Calculated properties

When cubic SrCaPb intermetallic in F-43m is calculated with hybrid DFT (HSE06), the volume is 40 Å³ per atom. Experimentally, SrCaPb (Pnma) has a volume of 35.84 Å³/atom (diffraction).
When Ti2As in I4/mmm is calculated with DFT (r2SCAN), the volume is 16 Å³ per atom.
When tetragonal AgSiBTe4 in I-4 is calculated with DFT (r2SCAN), the volume is 29 Å³ per atom.
When orthorhombic Na3VO4 (sodium vanadium oxide) in Pmn21 is calculated with DFT-PBE, the volume is 15 Å³ per atom.
When orthorhombic Ca2Sc3Ge2Si3 in Cmcm is calculated with DFT-PBE, the volume is 21 Å³ per atom.
When K2PdI2Br4 in Imm2 is calculated with DFT (r2SCAN), the volume is 34 Å³ per atom.
We ran r2SCAN+U+rVV10 on Fe2TiCl6 in C2/m and found that its volume is 22 Å³ per atom.
We ran DFT (r2SCAN) on tetragonal CsSn intermetallic in P42/nmc and found that its volume is 49 Å³ per atom. Measurements on CsSn (I41/acd) find a volume of 45.51 Å³/atom (295 K, diffraction).
When trigonal K5ScO2F4 in P-3m1 is calculated with DFT (r2SCAN), the volume is 16 Å³ per atom.
We ran DFT (r2SCAN) on hexagonal Sc3Be3Ge2Si in P-6m2 and found that its volume is 15 Å³ per atom.
When MoBeB in P-6m2 is calculated with DFT (r2SCAN), the volume is 9 Å³ per atom.
When LiMgF3 in R3c is calculated with PBE0, the volume is 10 Å³ per atom.